{"formula": "wurtzite BAs", "sg": "P63mc, no. 186", "xc": "GW (G₀W₀@PBE)", "calculated smallest direct gap [eV]": 2.949, "lab value": "BAs (zinc blende, F-43m): smallest direct gap = 4.12 eV (300 K, spectroscopic ellipsometry)"}
{"formula": "cubic AlAs", "xc": "GW (G₀W₀@PBE)", "calculated smallest direct gap [eV]": 2.733, "lab value": "smallest direct gap = 3.0 eV (approximate)"}
{"formula": "sinoite (Si2N2O)", "xc": "GW (G₀W₀@PBE)", "calculated smallest direct gap [eV]": 7.072}
{"formula": "chalcopyrite AlGaAs2", "sg": "I-42d, no. 122", "xc": "r²SCAN", "calculated smallest direct gap [eV]": 1.798}